rhombohedral ordered Mg<sub>0.8</sub>Zn<sub>0.1</sub>Cd<sub>0.1</sub>O [R-3m] by hybrid DFT (HSE06) → calculated energy gap 3.97 eV
orthorhombic CrSBr [Pmmn], atomically thin sheet, number of layers: 2 by hybrid DFT (HSE06) → calculated energy gap 1.83 eV [lab value: CrSBr (Pmmn): optical gap = 1.33 eV (film, 2 layers, 4 K, micro-photoluminescence)]
hexagonal TaMo<sub>2</sub>SnSe<sub>8</sub> (tantalum molybdenum tin selenide) [P-6m2] by PBE+D3(BJ) → calculated energy gap 0.00 eV
tetragonal ordered InP<sub>0.6</sub>As<sub>0.4</sub> [I-4m2] by hybrid DFT (HSE06) → calculated energy gap 1.01 eV [lab value: InP0.6As0.4 (alloy, F-43m): band gap = 0.93 eV (film, 4 K, photoluminescence)]
triclinic ordered Al<sub>0.5</sub>In<sub>1.5</sub>PO<sub>5</sub> [P1] by DFT-PBEsol → calculated energy gap 2.48 eV
AlAs (aluminum arsenide), (110) facet, 6.1 Å thick layer by hybrid DFT (HSE06) → calculated energy gap 0.91 eV [lab value: bulk AlAs (zinc blende, F-43m): band gap = 2.15 eV (300 K, indirect)]
orthorhombic GaAl<sub>2</sub>P<sub>2</sub>As [Imm2] by HSE06@PBE → calculated energy gap 2.14 eV
PdAu [P-6m2], (11-20) surface, 5.6 Å film by DFT-PBE → calculated energy gap 0.00 eV
monoclinic ordered Ta<sub>0.8</sub>Nb<sub>0.2</sub>C [C2/m] by vdW-DF-C09 → calculated energy gap 0.00 eV
trigonal ordered AlP<sub>0.5</sub>As<sub>0.5</sub> [P3m1], (11-20) facet, 3.9 Å thick layer by GLLB-SC → calculated energy gap 3.88 eV
Rh-Co compound RhCo, (001) slab, ~8 Å slab cut parallel to {10-11} of the hexagonal parent structure, with Pt occupying the outermost Co sites by DFT-PBEsol → calculated energy gap 0.00 eV
beta-cristobalite SiO<sub>2</sub> [I-42d] by rSCAN → calculated energy gap 6.45 eV [lab value: SiO2 (amorphous, fused silica): band gap = 9.0 eV (298 K)]
hexagonal Li3Sb [P63/mmc], (0001) surface, 16.7 Å film by PBE0@PBE → calculated energy gap 1.85 eV [lab value: Li3Sb (hexagonal, P63/mmc): band gap = 1.0 eV (n-type)]
monoclinic Ge<sub>3</sub>Sb<sub>2</sub>Se<sub>3</sub>Te<sub>3</sub> [Cm] by DFT (LDA) → calculated energy gap 0.38 eV
monoclinic ReWS<sub>2</sub>Se<sub>2</sub> [Pm] by r2SCAN+rVV10 → calculated energy gap 0.00 eV
orthorhombic In<sub>2</sub>PBr [Pmn2<sub>1</sub>], atomically thin sheet, number of layers: 2 by HSE06@PBE (remark: doubtful: the k-points may have missed a band edge, or a crossing of bands) → calculated energy gap 0.73 eV